Crystal  Symmetry  System  Theory  Result  expt.
BaIn₂Pt  Cmcm, #63  -  PBE  formation energy -0.7 eV/atom  -
niobium oxide diiodide  C2, #5  -  rev-vdW-DF2  density 5.56 g/cm³; energy above competing phases -35 meV/atom  -
KBF4  P-421c  -  r2SCAN  formation energy -3.2 eV/atom  KBF4 (Pnma): formation enthalpy = -1887 kJ/mol (single crystal, 298 K, reaction calorimetry)
tin(II) hydroxide chloride  C2/m, #12  -  the Bethe-Salpeter equation for an X-ray absorption spectrum (on r²SCAN's bands)  cross-section at the first peak of the O K edge by the Bethe-Salpeter equation 2.917 Mb  -
CeO₇P₂  Pca2₁, #29  -  HSE06  calculated band gap 3.3 eV  -
BaP₅Th₄  R3̄m, #166  -  r2SCAN  density 7.50 g/cm³; energy above competing phases 8 meV/atom; cohesive energy 5.95 eV/atom; states at Fermi level 0.44 per eV per atom  -
AlBSc₃  Pm3̄m, #221  -  PBEsol  logarithmic mean energy of the phonons that couple 21.5 meV; London penetration depth without defects 104 nm; coherence length without defects 20 nm; spread of the superconducting gap over the Fermi surface 51 %; product of λ and the phonons' mean square energy 682 meV²  -
FeIr₄Rh  P4/mmm, #123  -  r2SCAN  spin polarisation of the current, negative for the minority spin 0.0 %; lowest plasma frequency of any direction 4.03 eV; highest plasma frequency of any direction 6.46 eV; resistivity times mean free path 7.3 10⁻¹⁶ Ω m²; resistivity times mean free path, along the best axis 6.0 10⁻¹⁶ Ω m²; resistivity times mean free path, along the worst axis 12.7 10⁻¹⁶ Ω m²  -
AlHS₂  Cc, #9  gap: HSE06, wavelength: 589, thickness: 500  r2SCAN  calculated Kane energy of the transition across the least direct gap 0.80 eV  -
ThAg2Bi2  P-3m1  -  r2SCAN  magnetic moment 0.0 μB/atom  -
MgSb₂Sr  P4/nmm, #129  -  r2SCAN  ratio of the second-greatest to the greatest of the three principal plasma energies 1  -
Ac2MgSnO6  P21/c  -  r2SCAN  calculated least direct gap 4.74 eV  -
monoclinic aluminium niobate  -  -  r2SCAN  density 4.33 g/cm³; energy above competing phases -27 meV/atom; cohesive energy 6.66 eV/atom  -
caesium hafnium iodide  Fm3̄m, #225  -  r²SCAN+rVV10  lowest optical vibration 19 cm⁻¹; highest vibration at Γ, with the longitudinal shift 172 cm⁻¹  -
SbSnTe₄  P3̄m1, #164  -  r²SCAN+rVV10  energy above competing phases 36 meV/atom; states at Fermi level 0.04 per eV per atom  -
BrI₆LiZn  P1, #1  -  HSE06  calculated least direct gap 1.95 eV  -
NaPd₃SiSn  Imm2, #44  -  r2SCAN  magnetic moment 0.0 μB/atom  -
In₂La₅Lu  Pmmm, #47  -  r2SCAN  density 7.22 g/cm³; cohesive energy 3.96 eV/atom; states at Fermi level 1.03 per eV per atom  -
cesium selenocyanate  P4mm, #99  -  r²SCAN+rVV10  magnetic moment 0.0 μB/atom  -
HgS₄SiSr  Ama2, #40  -  HSE06  calculated least direct gap 3.33 eV  -
CoF₆Tl₃  R3̄m, #166  -  r²SCAN+U  density 6.92 g/cm³; energy above competing phases 48 meV/atom  -
rutile SnO2  P42/mnm  start: r²SCAN  G0W0@r²SCAN  least direct gap by G0W0 from r2SCAN 3.41 eV; excess of the least direct gap over the band gap by G0W0 from r2SCAN 0.00 eV  band gap = 3.6 eV (bulk)
BBeFO₃Sn  P3, #143  -  r²SCAN+rVV10  formation energy -2.5 eV/atom  -
LiPd2Sb  Fm-3m  -  r²SCAN, from the optical spectrum  plasma energy of the free electrons 6.94 eV  -
NiF3  C2/c  -  r²SCAN+U  magnetic moment 0.2 μB/atom  -
AuKTe  Cmcm, #63  -  r²SCAN+rVV10  volume 36 Å³/atom  AuKTe (P63/mmc): volume = 30.36 Å³/atom (diffraction)
RaAcTl2  P4/mmm  -  r2SCAN  volume 39 Å³/atom  -
LuO₆Sc₂Y  Pmn2₁, #31  temperature: 300  Boltzmann equation in PET-MAD, on a structure that the potential relaxed and DFT didn't  mean lattice thermal conductivity at 300 K by the Boltzmann equation in a learned potential 2.81 W/(m K); lattice thermal conductivity in its best direction at 300 K by the Boltzmann equation in a learned potential 3.24 W/(m K); lattice thermal conductivity in its worst direction at 300 K by the Boltzmann equation in a learned potential 2.43 W/(m K); ratio of the best direction's lattice thermal conductivity to the worst's at 300 K by the Boltzmann equation in a learned potential 1.33; mean lattice thermal conductivity with one isotope of each element at 300 K by the Boltzmann equation in a learned potential 2.81 W/(m K); mean width of the phonons, as a share of their frequency, at 300 K by the Boltzmann equation in a learned potential 3.4 %  -
S₄Sc₂Zr  Cmmm, #65  -  PBEsol  volume 19 Å³/atom  -
CaI₂S₃Sb₂  C2/m, #12  -  r²SCAN+rVV10, averaged at 300 K  mean hole mass 2.79 mₑ  -
Ga₂GeO₅  C2/c, #15  -  HSE06  calculated band gap 4.5 eV  -
lutetium(III) chloride  Cmcm, #63  -  r²SCAN+rVV10  calculated band gap 4.1 eV  -